DFT results

LDA predicts that InTe (P6₃/mmc) has a computed band gap of 0.2 eV. As measured, InTe (P63/mmc) has a band gap of 1.8 eV (film, 2 layers, scanning tunnelling spectroscopy). HSE06@PBE predicts that antiferroelectric orthorhombic PbHfO₃ (+1% uniaxial strain along [010], other dimensions held) has a computed band gap of 3.8 eV. In the lab, unstrained PbHfO3 (perovskite, Pbam) shows a band gap of 3.4 eV (optical measurement).